First-principles data

At the r2SCAN level, a neutral missing Cl atom (5-fold site) in Suzuki-type Li$_6$MgCl$_8$ (Fm$\bar{3}$m, no. 225) (30 atoms per supercell, pure elements as reference) (remark: doubtful: it includes the strain energy of another functional's geometry) shows an energy of formation of 4.88 eV.
At the rSCAN level, a neutral Ti vacancy in HfTiSi2 (Pmc21) (32-atom cell) shows a density of states N(E) averaged over approximately E$_F$ ± 0.4 eV of 0.391 states/eV per atom.
According to LDA, the (10-10) surface of SiC (P63/mmc) (9.9 Å film) has a density of states N(E) averaged over approximately E$_F$ ± 0.2 eV of 0.430 states/eV per atom.
At the r2SCAN level, a (10$\bar{1}$1) slab of Ir$_4$Cd (R$\bar{3}$m, no. 166) (film 7.1 angstroms in thickness) shows a density of states N(E) averaged over approximately E$_F$ ± 0.2 eV of 1.194 states/eV per atom.
At the MS2 level, BaPbTiSnO$_6$ (F$\bar{4}$3m, no. 216) (remark: doubtful) shows an orientationally averaged effective hole mass (harmonic average) of 1.642 m_0.
According to LDA, a neutral missing Ti atom (site 1 of 2) in ordered Hf$_{0.25}$Ti$_{0.75}$N (R$\bar{3}$m, no. 166) (32-site supercell) has a density of states N(E) averaged over approximately E$_F$ ± 0.4 eV of 0.344 states/eV per atom.
At the HSE06 level, a (10$\bar{1}$0) slab of HgS (mercury sulfide) (P6$_3$mc, no. 186) (film 3.7 angstroms in thickness) shows a theoretical electronic band gap of 1.45 eV. Experimentally, bulk HgS (phase not stated) has a band gap of 2.0 eV (pigment vermilion).
According to PBEsol, As substituting for Ge in GeSi7 (R3) (1 in 4) has a ΔE$_{sub}$ of 0.10 eV.
According to PBEsol, Sr$_2$InPO$_6$ (Fm$\bar{3}$m, no. 225) has a cell parameter a of 7.698 Å, a density ρ of 6.073 g/cm^3, a mean nearest-neighbor separation of 1.968 Å and a smallest interatomic separation of 1.728 Å.
According to PET-OMat-S (machine-learned potential), ordered Ga$_{0.2}$Al$_{0.8}$As (Imm2, no. 44) has a θ$_D$^el of 368.6 K.
According to PBEsol, Li$_4$H$_3$O$_3$Br (P2$_1$/m, no. 11) has a volume of 11.8 Å3/atom. As measured, it has a volume of 12.19 Å³/atom (diffraction).
According to PBE, the (11-20) surface of In3NPAs (P3m1) (6.1 Å film) has a mean nearest-neighbor separation of 2.366 Å, a distance between the top and bottom atomic planes of the slab of 4.978 Å and a smallest interatomic separation of 2.095 Å.
According to r2SCAN, a neutral Se-on-Cd antisite (site 2 of 2) in a sheet of Cd2AsPSe6 (30-atom cell) (remark: doubtful) has an electron affinity (EA) of 4.85 eV.
At the PBE level, a (100) slab of ordered GaP$_{0.5}$As$_{0.5}$ (C2/m, no. 12) (film 19.7 angstroms in thickness) (remark: doubtful: the gap is so narrow that the bands may be crossed or inverted) shows a theoretical lowest direct band-gap energy E$_{dir}$ of 0.045 eV. In experiments on GaP0.5As0.5 (alloy, F-43m), the smallest direct gap is 2.04 eV (polycrystal, 1e+17 carriers per cm³, 300 K, electroreflectance).
According to PBE, Zn$_2$SnGeN$_4$ (Pc, no. 7) has an orientationally averaged effective hole mass (harmonic average) of 0.286 m_0.
At the HSE06@PBE level, an ultrathin sheet of CaH$_2$O$_2$ (P$\bar{3}$m1, no. 164) (2 layers thick) shows an electron affinity (EA) of 0.90 eV.
According to PBEsol, TaNbO$_5$ (P2/m, no. 10) has a mean interatomic distance between niobium and its 6 nearest neighbouring atoms of 1.995 Å.
According to revPBE, TiNbH$_4$ (R$\bar{3}$m, no. 166) has a density of states N(E) averaged over approximately E$_F$ ± 0.4 eV of 0.390 states/eV per atom.
According to PBEsol, a sheet of GeTe has an ionization potential (IP) of 4.08 eV.
According to LDA, Al5GaPAs2Sb3 (Pm) has a formation energy from the elements of -0.31 eV per atom.
According to PBE, a (110)-oriented film of GaSb (gallium antimonide) (thickness ~9 Å, N replacing the outermost Sb atoms) has an E$_{vac}$ − E$_F$ of 4.78 eV.
At the HSE06 level, MnMoN2 (P63/mmc) shows a net spin moment of 0.77 μ_B/atom.
At the PW91+SOC level, ordered AlAs$_{0.25}$P$_{0.75}$ (P$\bar{4}$3m, no. 215) shows an orientationally averaged effective hole mass (harmonic average) of 0.315 m_0.
At the PBE level, Sn on the Sb site (next to 1 Ga and 3 In) in ordered In$_{0.5}$Ga$_{0.5}$Sb (P3m1, no. 156) (Sn doping level: 5.56%) shows a cell parameter a of 4.521 Å, a c of 7.516 Å, a doped-site bond distance d$_{avg}$, averaged over the 4 nearest neighbours of 2.769 Å and a ΔV/V (per-atom volumes) of 0.006 %.
At the PBE+D3(BJ) level, a freestanding sheet of Pt2 S1 Se1 Te2 (P3m1, no. 156) (2 ML) shows a density of states N(E) averaged over approximately E$_F$ ± 0.2 eV of 0.305 states/eV per atom.
According to PBEsol, F on the O site (next to 1 Ti) in Ba$_2$ZrTiO$_6$ (P4mm, no. 99) (on 1 of 24 sublattice sites) has a ΔE$_{sub}$ of -0.27 eV.
At the PBEsol level, a (100) slab of GeSi$_2$C$_2$Sn (Imm2, no. 44) (film 4.7 angstroms in thickness) shows a surface energy σ of 1.77 J m⁻².
According to PBEsol, an ultrathin sheet of Mo$_2$WSe$_3$Te$_3$ (remark: doubtful: the cell and its end members may not have kept one structure) has an enthalpy of mixing from the two-dimensional end members WSeTe and MoSeTe of the same structure type of -1.625 meV atom⁻¹.
At the revPBE level, a sheet of SnGeS2Se2 shows a theoretical electronic band gap of 0.51 eV.
At the PET-MAD-S 1.6 (machine-learned potential) level, Ti3Ag (Imm2) shows a volume of 17.1 Å3/atom. When Ti3Ag (P4/mmm) is measured, the volume is 17.31 Å³/atom (diffraction).
At the WC level, orthorhombic tantalum(V) nitride shows a formation energy from the elements of -1.42 eV per atom. When Ta3N5 (Cmcm) is measured, the formation enthalpy is -849.8 kJ/mol (powder, high-temperature oxide melt drop solution calorimetry).
At the rev-vdW-DF2 level, an ultrathin sheet of MoSeTe (P6$_3$mc, no. 186) (2 layers thick) (remark: doubtful) shows an ionization potential (IP) of 5.73 eV.